Computed values

CoNi2Pt (P2/m), on the lattice of CoNi2Cu
functional: r2SCAN
magnetic moment: 0.9 μ_B/atom

MgV2O4 (Cmcm)
functional: PBE
remark: doubtful
largest on-site spin moment: 1.523 μ_B
lab value: MgV2O4 (tetragonally distorted spinel, I-4m2): ordered moment 0.47 μB (for V, neutron diffraction)